First-principles data

3R-gallium(II) selenide, -1.5% biaxial strain in the (0001) plane | PBE+D3(BJ) (remark: without LO-TO splitting) | maximum zone-center phonon frequency (no LO-TO splitting): 309 cm-1; vs observed: unstrained GaSe (γ, R3m): highest zone-centre phonon 307.4 cm⁻¹ (single crystal, 298 K, A1 mode, Raman scattering)
K₂PdC₂ [P3̄m1] | DFT (PBEsol) (remark: without LO-TO splitting) | maximum zone-center phonon frequency (no LO-TO splitting): 1830 cm-1; vs observed: highest zone-centre phonon 1850 cm⁻¹ (powder, Raman)
wurtzite magnesia [P6₃mc], +2.25% shear strain between [1-100] and [11-20] | rigid-ion Morse (force field) (remark: without LO-TO splitting) | maximum zone-center phonon frequency (no LO-TO splitting): 611 cm-1; vs observed: unstrained MgO (rocksalt, Fm-3m): highest zone-centre phonon 396 cm⁻¹ (single crystal, 300 K, infrared spectroscopic ellipsometry)
ordered InP₀.₇₅As₀.₂₅ [Amm2] | r2SCAN meta-GGA (remark: without LO-TO splitting) | maximum zone-center phonon frequency (no LO-TO splitting): 322 cm-1
Y2ScInN4 [I-4m2] | DFT (PBEsol) (remark: without LO-TO splitting) | maximum zone-center phonon frequency (no LO-TO splitting): 478 cm-1
zinc-blende InSb [F-43m], -0.5% uniaxial strain along [111] | r2SCAN meta-GGA (remark: without LO-TO splitting) | maximum zone-center phonon frequency (no LO-TO splitting): 175 cm-1; vs observed: unstrained InSb (zincblende, F-43m): highest zone-centre phonon 179.6 cm⁻¹ (300 K, polarized micro-Raman)
Sb₄S₃SeTe₂, free-standing 2D crystal, +1% uniaxial strain along a shortest lattice vector | PET-OMat-S (machine-learned potential) (remark: without LO-TO splitting) | maximum zone-center phonon frequency (no LO-TO splitting): 245 cm-1
Na₂TeO [P31m] | SevenNet-0 (machine-learned potential) (remark: doubtful: it relaxed to a cell whose proportions differ from the given one's by over 8%; without LO-TO splitting) | maximum zone-center phonon frequency (no LO-TO splitting): 464 cm-1
Mg₂PCl [R3m] | DFT (PBE) (remark: without LO-TO splitting) | maximum zone-center phonon frequency (no LO-TO splitting): 392 cm-1
Hf3Zr2N5 [R-3m] | MACE-MPA-0 (machine-learned potential) (remark: without LO-TO splitting) | maximum zone-center phonon frequency (no LO-TO splitting): 476 cm-1
delafossite copper indium oxide, +1.6% biaxial strain in the (11-20) plane, other dimensions held | DFT (PBEsol) (remark: without LO-TO splitting) | maximum zone-center phonon frequency (no LO-TO splitting): 617 cm-1; vs observed: unstrained CuInO2 (3-layer polytype, R-3m): highest zone-centre phonon 678 cm⁻¹ (powder, Raman)
SiGe [P-6m2], -1.5% biaxial strain in the (10-10) plane, other dimensions held | DFT-LDA (remark: without LO-TO splitting) | maximum zone-center phonon frequency (no LO-TO splitting): 493 cm-1; vs observed: Si0.5Ge0.5 (diamond-type random alloy, Fd-3m): highest zone-centre phonon 490 cm⁻¹ (film, 300 K, Raman scattering)
Ag₂HgBi [F4̄3m] | PBE+D3(BJ) (remark: without LO-TO splitting) | maximum zone-center phonon frequency (no LO-TO splitting): 83 cm-1
copper monoselenide [P4/nmm], +2.4% biaxial strain in the (001) plane | DFT-LDA (remark: without LO-TO splitting) | maximum zone-center phonon frequency (no LO-TO splitting): 241 cm-1; vs observed: unstrained CuSe (hexagonal CuSe, P63/mmc): highest zone-centre phonon 262 cm⁻¹ (powder, micro-Raman spectroscopy)
Al₄NP₂As [R3m] | DFT (PBE) (remark: without LO-TO splitting) | maximum zone-center phonon frequency (no LO-TO splitting): 662 cm-1
rubidium auride [Pm3̄m] | DFT-LDA (remark: without LO-TO splitting) | maximum zone-center phonon frequency (no LO-TO splitting): 85 cm-1
α-cristobalite SiO2 [P41212], -1% uniaxial strain along [001] | DFT (PBE) (remark: without LO-TO splitting) | maximum zone-center phonon frequency (no LO-TO splitting): 1169 cm-1; vs observed: unstrained SiO2 (P41212): highest zone-centre phonon 1196 cm⁻¹ (powder, infrared spectroscopy)
Pb₂ZnSTe₂ [P3m1] | RPBE (remark: without LO-TO splitting) | maximum zone-center phonon frequency (no LO-TO splitting): 209 cm-1
InGaPAs [R3m], -0.5% biaxial strain in the (0001) plane | PET-OMat-S (machine-learned potential) (remark: without LO-TO splitting) | maximum zone-center phonon frequency (no LO-TO splitting): 328 cm-1
ordered Hf₀.₅Zr₀.₅N [P4/mmm] | DFT (PBEsol) (remark: without LO-TO splitting) | maximum zone-center phonon frequency (no LO-TO splitting): 526 cm-1
NiPtAsI [P3m1] | SevenNet-0 (machine-learned potential) (remark: without LO-TO splitting) | maximum zone-center phonon frequency (no LO-TO splitting): 227 cm-1
ordered Zr₀.₇₅Hf₀.₂₅O₂ [P4̄m2], +2.25% biaxial strain in the (001) plane | MACE-MPA-0 (machine-learned potential) (remark: without LO-TO splitting) | maximum zone-center phonon frequency (no LO-TO splitting): 636 cm-1
Au₃Zn [Pm3̄m], on the lattice of Au3Cd | PET-OMat-S (machine-learned potential) (remark: without LO-TO splitting) | maximum zone-center phonon frequency (no LO-TO splitting): 106 cm-1
rock-salt yttrium monoselenide [Fm3̄m], -2.4% biaxial strain in the (001) plane | r2SCAN meta-GGA (remark: without LO-TO splitting) | maximum zone-center phonon frequency (no LO-TO splitting): 238 cm-1
θ-tantalum mononitride [P6̄m2] | PET-MAD-S 1.6 (machine-learned potential) (remark: without LO-TO splitting) | maximum zone-center phonon frequency (no LO-TO splitting): 502 cm-1
ordered MgS₀.₅Te₀.₅ [P3m1] | DFT (PBEsol) (remark: without LO-TO splitting) | maximum zone-center phonon frequency (no LO-TO splitting): 362 cm-1
Y₂HfZrO₇ [Cm] | MACE-MPA-0 (machine-learned potential) (remark: without LO-TO splitting) | maximum zone-center phonon frequency (no LO-TO splitting): 784 cm-1
Ta₂CrN₃ [P6̄2m] | MACE-MPA-0 (machine-learned potential) (remark: without LO-TO splitting) | maximum zone-center phonon frequency (no LO-TO splitting): 448 cm-1
AgInCuSn [Pm] | PET-OMat-S (machine-learned potential) (remark: without LO-TO splitting) | maximum zone-center phonon frequency (no LO-TO splitting): 179 cm-1
GaBPAs [P3m1] | PET-MAD-S 1.6 (machine-learned potential) (remark: without LO-TO splitting) | maximum zone-center phonon frequency (no LO-TO splitting): 664 cm-1
α′-Ag₃In [Pm3̄m], at 20 GPa | DFT (PBEsol) (remark: without LO-TO splitting) | maximum zone-center phonon frequency (no LO-TO splitting): 218 cm-1
Zr₄Sn₂CN [P3̄m1] | PET-OMat-S (machine-learned potential) (remark: without LO-TO splitting) | maximum zone-center phonon frequency (no LO-TO splitting): 561 cm-1